Simulation summary

Q: What does HSE06+D3(BJ) give for zirconium triselenide (ZrSe₃) (space group P2₁/m) ((001)-plane biaxial strain: +3%)?
A: The mean atomic volume is 23.4 A^3/atom.
Measurements on unstrained ZrSe3 (P21/m) find a volume of 23.89 Å³/atom (diffraction).

Task: estimate the PBEsol result for Y2HfTi3Ir4 (space group C222) (+1.6% uniaxial strain along [100]).
Answer: mean atomic volume 19.5 A^3/atom

Task: estimate the r2SCAN result for HgBe₄SSe₄ (space group R3m).
Answer: mean atomic volume 18.7 A^3/atom

Task: estimate the PBEsol result for Sr₃YO (space group Pm3̄m).
Answer: mean atomic volume 30.4 A^3/atom

Task: estimate the PET-OMat-S (machine-learned potential) result for HfTi2InC (space group P4/mmm).
Answer: mean atomic volume 16.4 A^3/atom

Q: What does HSE06+D3(BJ) give for Ta₂WVS₈ (space group Pmm2)?
A: The mean atomic volume is 17.6 A^3/atom.

Q: What does PET-OMAD-S (machine-learned potential) give for Cu7Si (space group Fm-3m) (-0.5% uniaxial strain along [110])?
A: The mean atomic volume is 11.4 A^3/atom.

Task: estimate the vdW-DF result for VAg (space group Pmma).
Answer: mean atomic volume 16.3 A^3/atom

Q: What does HSE06 give for dititanium nitride (Ti₂N) (space group Pmmn)?
A: The mean atomic volume is 12.3 A^3/atom.
As measured, Ti2N (I41/amd) has a volume of 12.58 Å³/atom (diffraction).

Q: What does r2SCAN give for FrAu₂CuSe₂ (space group C2/m) (-1% [010] uniaxial strain)?
A: The mean atomic volume is 32.3 A^3/atom.

Q: What does LDA give for MgTaAu2 (space group P4/mmm)?
A: The mean atomic volume is 16.5 A^3/atom.

Q: What does MACE-MPA-0 (machine-learned potential) give for Ta₃Nb₃MoW₂Mn₃ (space group Imm2)?
A: The mean atomic volume is 15.9 A^3/atom.